compound & space group & system & functional & volume [Å³/atom] & measured \\
\hline
KYbBr$_{3}$ & Pm$\bar{3}$m & +0.75% (111) biaxial strain & GAM & 38 & - \\
NiPtBi$_{3}$ & P2$_{1}$/m & +0.75% [001] uniaxial strain & DFT (r2SCAN) & 24 & - \\
C$_{6}$H$_{2}$B$_{2}$Cl$_{2}$O$_{4}$ & P$\bar{1}$ & under 4 GPa & r2SCAN+D4 & 11 & C6H2B2Cl2O4 (P-1) at ambient pressure: volume 13.04 Å³/atom (100 K, diffraction) \\
PbMgS2 & I-42d & - & DFT (r2SCAN) & 28 & - \\
In$_{4}$ZrTe$_{4}$ & P$\bar{1}$ & -1% [001] uniaxial strain & DFT (r2SCAN) & 33 & - \\
Sc2Ti2Ir3 & R-3m & +1.5% uniaxial strain along [1-100] & PET-MAD-S 1.6 (machine-learned potential) & 18 & - \\
C$_{8}$H$_{10}$O$_{4}$ & P2$_{1}$ & - & r2SCAN+D3(BJ)-ATM & 8 & volume 8.64 Å³/atom (291 K, diffraction) \\
SrNiCoSn2 & P4/nmm & - & PET-OMat-S (machine-learned potential) & 21 & - \\
CoAl$_{2}$ & Fm$\bar{3}$m & - & MACE-MPA-0 (machine-learned potential) & 15 & - \\
CoNiAl2 & P4/mmm & - & hybrid DFT (HSE06) & 11 & - \\
BeCu$_{2}$GeO$_{4}$ & I$\bar{4}$ & - & hybrid DFT (HSE06) & 10 & - \\
MnNiZn4Cd2 & P4/mmm & - & MACE-MPA-0 (machine-learned potential) & 15 & - \\